First-principles data

Within SCAN, BaLaP3S12SiSn2 [P1] is found to have an average volume per atom of 24.3 Å3/atom.
Within DFT (r2SCAN), Sc2Sn3TeO12 [Cmm2] is found to have an average volume per atom of 12.0 Å3/atom.
Al4Co2O9 [P-3] was studied in DFT (r2SCAN), where its average volume per atom equals 8.5 Å3/atom.
Within r2SCAN+D3, CaNd2Se2Te8 [P-4m2] is found to have an average volume per atom of 30.4 Å3/atom.
Within r2SCAN+rVV10, K2Cu2ThS4 [C2/m] is found to have an average volume per atom of 22.6 Å3/atom.
Within DFT (r2SCAN), Al2CoIr4Mn [P4/mmm] is found to have an average volume per atom of 13.4 Å3/atom.
Within DFT (r2SCAN), W3O8 [Pbam] is found to have an average volume per atom of 12.5 Å3/atom.
Within DFT (r2SCAN), Au2CaSi2 [I4/mmm] is found to have an average volume per atom of 18.9 Å3/atom. As measured, it has a volume of 18.70 Å³/atom (diffraction).